DFT results

crystal	space group	functional	remark	result	measured
Cu4MgSc4Ti2S12	R-3m	r2SCAN	the magnetic order is undecided	max. atomic moment 0.59 μB; saturation magnetization 0.04 T; abs((N_↑ − N_↓)/(N_↑ + N_↓)) at EF 52 %	-
Co3GdB2	P6/mmm, #191	r2SCAN	the magnetic order is undecided	max. atomic moment 7.04 μB; saturation magnetization 0.00 T; abs((N_↑ − N_↓)/(N_↑ + N_↓)) at EF 0.00 %	saturation moment per atom 1.15 μB (magnetization)
Y3Si	Cmcm, #63	r2SCAN	-	max. atomic moment 0.24 μB; saturation magnetization 0.00 T; abs((N_↑ − N_↓)/(N_↑ + N_↓)) at EF 0.00 %; energy by which FM order is favored over the best competing order -14.2 meV per magnetic atom	-
TaRu3TiSr5BaO18	R3, #146	r2SCAN	-	max. atomic moment 1.47 μB; saturation magnetization 0.00 T; energy by which FM order is favored over the best competing order -41.8 meV per magnetic atom	-